When FeLaO3 (R-3c, #167) (at 3 GPa) is calculated with DFT-PBEsol, the average volume per atom is 11 A^3/atom. Experimentally, FeLaO3 (Pnma) at ambient pressure has a volume of 12.11 Å³/atom (diffraction).